Computed values

| Formula | Space group | experiment | Method | Atomic volume [Å³/atom] |
|---|---|---|---|---|
| Cs2MgTe2 | P-4m2 | - | r2SCAN+rVV10 | 40.7 |
| Pd2PtAl6 | Immm, #71 | - | r²SCAN | 17.1 |
| double perovskite Ba2ScTaO6 | Fm-3m, #225 | - | PBE0 | 13.9 |
| Zn2SiO4-III | Pnma | Zn2SiO4 (R-3): volume 12.46 Å³/atom (diffraction) | r²SCAN | 12.4 |
| KHf4N5 | R-3m | - | GGA-PBEsol | 12.7 |
| Gd4Lu2Al9SiO23N | C2, #5 | - | r²SCAN | 10.9 |
| HgBe4Te5 | I-4, #82 | - | r2SCAN+rVV10 | 24.4 |
| Pd4V3Mo4N5 | P-6m2, #187 | - | r²SCAN | 11.4 |
| BeGaB3O7 | C2/m | - | HSE | 7.5 |
| V4Ni12Cu3Zn | P21/m | - | r²SCAN | 11.1 |
| Re7MnB16 | P-6m2, #187 | - | r²SCAN | 8.9 |
| SrBeGe | P63/mmc, #194 | - | r²SCAN | 22.0 |